Calculated properties

Q: What does DFT (PBEsol) give for VHfCN in R3m?
A: The lattice constant a is 3.076 Å, the lattice constant c is 14.93 Å, the density is 10.40 g/cm³ and the mean distance to the nearest neighbour is 2.136 Å.

Q: What does PET-OMat-S (machine-learned potential) give for HfZrTi2Si8 in C222 (+2.4% shear strain between [100] and [001])?
A: The energy relative to the unstrained cell is 2.450 meV/atom and the shear stress is 2.103 GPa.

Task: estimate the DFT (PBE) result for Mg2CdZnSe4 in R-3m (remark: doubtful).
Answer: hole mass (harmonic mean over directions) 0.616 m_e

Task: estimate the MACE-MPA-0 (machine-learned potential) result for Bi2AlFeO6 in R3 (+1.5% uniaxial strain along [0001]) (remark: not the ground state).
Answer: volume 12.5 Å³ per atom

Q: What does DFT (PBE) give for KSbO2S in P4mm (+6.75% shear strain between [001] and [110])?
A: The mean distance to the nearest neighbour is 2.234 Å, the shortest distance from K to its first shell of neighbours is 2.739 Å and the longest distance from K to its first shell of neighbours is 2.845 Å.

Task: estimate the DFT (r2SCAN) result for Ag2CuSn in P3m1 (at 2.5 GPa).
Answer: volume 17.6 Å³ per atom

Task: estimate the DFT (PBEsol) result for PtZn in P63/mmc.
Answer: lowest optical phonon at the zone centre (negative if imaginary) 99.15 cm⁻¹

Task: estimate the DFT (PBEsol) result for Ti2SiGe in Pmma.
Answer: longest distance from Ge to its first shell of neighbours 2.578 Å

As measured, WMoS2Se2 (alloy, P63/mmc) has an optical gap of 1.74 eV (nanostructure, UV-Vis absorbance).
Task: estimate the HSE06@PBE result for WMoS2Se2 in P3m1 (+3% biaxial strain in the (0001) plane, other dimensions held).
Answer: calculated band gap 1.00 eV

Q: What does DFT (PBE) give for RbCdClI2 in P4/mmm (at 4 GPa) (remark: without LO-TO splitting)?
A: The highest zone-center phonon is 286 cm⁻¹.

Task: estimate the r2SCAN+rVV10 result for Ti2Ni2GeSi3 in Pm.
Answer: calculated band gap 0.00 eV

Task: estimate the DFT (PBE) result for Sc4AlN5 in C2/m (+3% biaxial strain in the (010) plane).
Answer: lattice constant a 10.71 Å, lattice constant b 3.101 Å, lattice constant c 7.923 Å, density 3.998 g/cm³, mean distance to the nearest neighbour 2.207 Å and shortest distance from Al to its first shell of neighbours 2.157 Å